compound	symmetry	case	functional	net spin moment [μB per atom]	expt.
manganese diboride	P6/mmm	-	HSE06	0.00	saturation moment per atom 0.0833 μB (AlB2 type, bulk magnetic measurements)
TmMg$_3$	Pm$\bar{3}$m	same cell size and shape as TmIn$_3$	r2SCAN	0.38	-
Pu$_3$Sn	P4mm	+1% (100) biaxial strain	r2SCAN	0.00	-
calcite-type iron(III) borate	-	+1% uniaxial strain parallel to [0001]	LDA	0.00	-
UCuP2	P4/nmm	-	AM05	0.49	UCuP2 (I4/mmm): net moment 0.245 μB/atom (by magnetic measurements, on a single crystal)
Rb$_3$RhO$_4$	I4/mmm	-2% uniaxial strain parallel to [100]	v2-sregTM	0.25	-
Rh$_2$CoPtAl$_4$	R$\bar{3}$m	(0001) biaxial strain, ε$_∥$ = +2%, ε$_⊥$ = 0	LDA	0.10	-
Ti$_2$I$_5$Br	Cm	-	rVV10	0.25	-
Pr$_2$CuN$_3$	Immm	-	PBEsol+U	0.59	-
Ir$_8$FeCo	Cmmm	-	r2SCAN	0.53	-
SmCuO$_3$	Pm$\bar{3}$m	-	PBEsol+SOC	0.97	-
Mn$_5$AlSi$_4$	P4/mmm	-	OFR2	0.60	-